First-principles data

Compound	Space group	Functional	Remark	Result	observed
orthorhombic Ba1 O4 Y2	#62	r2SCAN	-	calculated least direct gap 3.86 eV	-
triclinic Bi1 F8 Tl1	#2	HSE06	-	calculated least direct gap 3.92 eV	-
monoclinic Cs1 H1 O4 W1	#4	HSE06	-	calculated least direct gap 6.36 eV	-
orthorhombic Be1 O4 U1	#63	HSE06	-	calculated least direct gap 3.77 eV	-
Ag2MgBr4	Fd-3m	PBEsol	-	calculated least direct gap 1.69 eV	-
rhombohedral Al2 O4 Sn1	#146	HSE06	-	calculated least direct gap 4.88 eV; density 3.75 g/cm³; energy above competing phases 111 meV/atom	-
rhombohedral Cl9 Cs3 Er2	#167	HSE06	4f levels left out	calculated least direct gap 6.33 eV	-
orthorhombic F1 In1 O1	#57	HSE06	-	calculated least direct gap 2.82 eV	-
monoclinic Al2 Ca1 O6 Th1	#11	r2SCAN	-	calculated least direct gap 5.06 eV	-
tetragonal Li4 S4 Ti1	#82	HSE06	-	calculated least direct gap 2.77 eV	-
trigonal B1 C3 P1 Si3	#156	HSE06	-	calculated least direct gap 3.36 eV	-
trigonal Ba5 Nb4 O15	#164	r2SCAN	-	calculated least direct gap 3.23 eV	smallest direct gap 3.9 eV (powder, diffuse reflectance)
hexagonal B2 La1 N3	#191	HSE06+D3	-	calculated least direct gap 1.16 eV; density 3.66 g/cm³; energy above competing phases 451 meV/atom	-
monoclinic F7 Sn1 Y1	#14	HSE06	-	calculated least direct gap 7.67 eV; calculated band gap with spin-orbit coupling 7.67 eV	-
tetragonal Cl4 Cu1 Y1	#88	HSE06	-	calculated least direct gap 3.97 eV	-
trigonal Cu1 I1 Sb1	#164	HSE06	-	calculated least direct gap 1.93 eV	-
trigonal H6 Mg2 Os1	#164	HSE06	-	calculated least direct gap 4.12 eV	-
orthorhombic F1 Hf1 N1	#69	HSE06	-	calculated least direct gap 3.61 eV	-
rhombohedral Cd1 F6 Pb1	#148	HSE06	-	calculated least direct gap 4.30 eV	-
perovskite SmRhO3	-	HSE06	4f levels left out	calculated least direct gap 2.40 eV	-
trigonal Li1 Te2 Y1	#156	HSE06	-	calculated least direct gap 2.96 eV	-
Th3P4-type Hf3N4	-	r2SCAN	-	calculated least direct gap 1.36 eV; calculated band gap with spin-orbit coupling 1.25 eV	band gap 1.8 eV (cubic Th3P4 type, nearly direct; spectroscopy combined with theory, soft X-ray spectroscopy)
monoclinic Al1 Te2	#12	r2SCAN+rVV10	-	calculated least direct gap 0.36 eV	-
LaAgO2	R-3m	HSE06	-	calculated least direct gap 4.27 eV	-